{"formula": "ordered Mg1.5Zn0.5SiO4", "sg": "R-3m, No. 166", "case": "(0001)-plane biaxial strain: +2.4%", "xc": "GGA-PBEsol", "calculated smallest direct gap [eV]": 2.965}
{"formula": "RhTh", "sg": "Cmcm, No. 63", "xc": "MACE-MPA-0 (machine-learned potential)", "shear modulus (Hill average) [GPa]": 29.09, "Young's modulus (Hill average) [GPa]": 80.54, "Poisson's ratio (Hill average)": 0.384, "longitudinal speed of sound in a polycrystal [km/s]": 3.609, "transverse speed of sound in a polycrystal [km/s]": 1.566, "elastic Debye temperature [K]": 184.0}
{"formula": "HfSn2SiO8", "sg": "Cmm2", "xc": "GGA-PBEsol", "mean electron effective mass [electron masses]": 0.31}
{"formula": "SnNbTe4", "sg": "P3m1, No. 156", "xc": "PBE+D3(BJ)", "volume [Å³ per atom]": 28}
{"formula": "SbB6N7", "sg": "Fmm2", "xc": "DFT-LDA", "remark": "doubtful: it includes the strain energy of another functional's geometry", "formation energy [eV per atom]": -0.9}
{"formula": "SnMgN2", "sg": "P3m1, No. 156", "case": "biaxially strained by -3% in the (0001) plane, cell otherwise fixed", "xc": "HSE03", "calculated band gap [eV]": 0.7, "measured": "unstrained SnMgN2 (alloy, Fm-3m): band gap 2.3 eV"}
{"formula": "CrHfN2", "sg": "P-6m2, No. 187", "xc": "GGA-PBEsol", "mean Fermi velocity [10⁵ m/s]": 1.609}
{"formula": "ZnCa2F6", "sg": "Immm, No. 71", "xc": "PBE+D3(BJ)", "hole mass (harmonic mean over directions) [m_e]": 3.266}
{"formula": "ordered InP0.4As0.4Sb0.2", "sg": "Imm2, No. 44", "xc": "PET-MAD-S 1.6 (machine-learned potential)", "formation energy [eV per atom]": -0.3}
{"formula": "Cd3Hg3STe5", "sg": "Pmmm, No. 47", "case": "at 1.5 gigapascals", "xc": "SevenNet-l3i5 (machine-learned potential)", "volume [Å³ per atom]": 27}
{"formula": "Ge2In2S5", "case": "two-dimensional structure", "xc": "GGA-PBEsol", "ionization potential [eV]": 5.9}
{"formula": "LaAlO3", "sg": "I4/mcm", "case": "+3% biaxial strain in the (001) plane, other dimensions held", "xc": "PBE0@PBE", "calculated smallest direct gap [eV]": 6.180, "measured": "unstrained LaAlO3 (perovskite, R-3c): band gap 5.6 eV"}
{"formula": "SnCuO2", "sg": "P4mm", "xc": "DFT-LDA", "remark": "doubtful", "density of states within about 0.2 eV of the Fermi level [states/eV per atom]": 0.425}
{"formula": "Sn3P4", "sg": "P63/m, No. 176", "xc": "PET-OMat-S (machine-learned potential)", "remark": "without LO-TO splitting", "highest zone-center phonon frequency [cm⁻¹]": 355}
{"formula": "ordered InP0.5As0.5", "sg": "R3m, No. 160", "case": "(11-20)-plane biaxial strain: -1.2%", "xc": "GGA-PBE", "strain normal to the (11-20) plane [%]": 0.858}
{"formula": "Ce", "sg": "P63/mmc, No. 194", "xc": "PBEsol+SOC", "calculated band gap [eV]": 0.0, "measured": "Ce (β, hexagonal, P63/mmc): band gap 0 eV (metallic, no gap)"}
{"formula": "ordered In2S1.5Se1.5", "sg": "P2/m, No. 10", "case": "(001)-plane biaxial strain: -1.5%", "xc": "SevenNet-0+D3(BJ) (machine-learned potential)", "volume [Å³ per atom]": 24}
{"formula": "ordered Ta0.5Nb0.5P", "sg": "P-6m2, No. 187", "xc": "GGA-PBE", "volume [Å³ per atom]": 16}
{"formula": "Co2W2CS", "sg": "Pmn21, No. 31", "xc": "SevenNet-0 (machine-learned potential)", "lowest optical phonon at the zone centre (negative if imaginary) [cm⁻¹]": -73.90}
{"formula": "KNb4O5F", "sg": "P4/mmm", "case": "+3.6% shear strain between [100] and [001]", "xc": "DFT-LDA", "density of states within about 0.4 eV of the Fermi level [states/eV per atom]": 0.244}
{"formula": "ordered In0.5Ga0.5N", "sg": "Pna21, No. 33", "xc": "PBE+rVV10L", "remark": "doubtful: it includes the strain energy of another functional's geometry", "energy relative to the R-3m structure [meV/atom]": -345.0}
{"formula": "ordered Ga0.375Al0.625As", "sg": "P3m1, No. 156", "case": "(11-20)-plane biaxial strain: +1.2%", "xc": "r²SCAN", "hole mass (harmonic mean over directions) [m_e]": 0.231, "energy relative to the unstrained cell [meV/atom]": 3.212, "mean in-plane stress, positive in tension [GPa]": 1.895}
{"formula": "Zr3VN", "sg": "Cmcm", "xc": "PET-OMat-S (machine-learned potential)", "formation energy [eV per atom]": -0.7}
{"formula": "RhNi5Cu2Al8", "sg": "Cmmm", "xc": "GGA-PBE", "density of states within about 0.4 eV of the Fermi level [states/eV per atom]": 0.366}
{"formula": "AlScYN3", "sg": "Imm2, No. 44", "case": "uniaxially strained by -1.2% along [001]", "xc": "PET-OMAD-S (machine-learned potential)", "energy relative to the unstrained cell [meV/atom]": 1.972, "uniaxial stress, positive in tension [GPa]": -4.701}
{"formula": "Cu3Mg3P4", "sg": "P-43m, No. 215", "case": "constrained to the Mg3Cu3As4 lattice", "xc": "DFT-LDA", "density of states within about 0.2 eV of the Fermi level [states/eV per atom]": 0.540}
{"formula": "Ru", "sg": "Fm-3m, No. 225", "xc": "r²SCAN", "density of states at the Fermi level [states/eV per atom]": 1.036, "mean Fermi velocity [10⁵ m/s]": 7.078, "shear modulus (Hill average) [GPa]": 202.8, "Young's modulus (Hill average) [GPa]": 505.9, "elastic constant C11 [GPa]": 511.1, "elastic constant C12 [GPa]": 244.3, "measured": "Ru (P63/mmc): shear modulus 175 GPa (298 K), Young's modulus 430 GPa"}
{"formula": "ordered Mg0.75Zn0.25O", "sg": "Cmmm, No. 65", "case": "uniaxially strained by -0.8% along [010]", "xc": "GGA-PBE", "lowest optical phonon at the zone centre (negative if imaginary) [cm⁻¹]": 147.7}
{"formula": "AlGa5As6", "sg": "Cm, No. 8", "case": "(001)-plane biaxial strain: +0.5%", "xc": "r²SCAN", "mean electron effective mass [electron masses]": 0.07}
{"formula": "Y2GeSiO7", "sg": "Cm, No. 8", "xc": "GGA-PBE", "remark": "doubtful", "hole mass (harmonic mean over directions) [m_e]": 2.921}
{"formula": "MoAuLiCl6", "sg": "R3, No. 146", "xc": "DFT-LDA", "net magnetic moment [μB per atom]": 0.2}
{"formula": "ordered AlTe0.25Se0.375S0.375", "sg": "P3m1, No. 156", "xc": "PBE+D3(BJ)", "volume [Å³ per atom]": 25}